DFT results

According to hybrid DFT (HSE06), a substitutional Si impurity at the Ga site (site 5 of 8) in monoclinic As5 Ga8 P2 Sb1 (Pm, no. 6) (1/16 substitution) has a calculated largest Eg near the Fermi energy of 0.533 eV and a calculated energy gap between occupied and unoccupied states of 0.000 eV.

At the ωB97X level, chalcopyrite magnesium silicon arsenide shows a calculated largest Eg near the Fermi energy of 6.017 eV and a calculated energy gap between occupied and unoccupied states of 6.017 eV. Experiment gives it an optical gap of 1.83 eV (at an unstated temperature).

According to hybrid DFT (HSE06), neutral interstitial Ni in alpha-K3NiO2 (24 atoms per supercell) (remark: doubtful) has a calculated largest Eg near the Fermi energy of 1.682 eV.

At the r2SCAN+rVV10 level, MgCd3Hg4Te8 (Pm) shows a calculated largest Eg near the Fermi energy of 0.425 eV and a calculated energy gap between occupied and unoccupied states of 0.425 eV.